First-principles data

NbRh3 (space group Pm-3m) by RPBE → bulk modulus 238 GPa
monazite NdPO4 by BLYP → bulk modulus 105 GPa; vs measured: bulk modulus 127 GPa (polycrystal)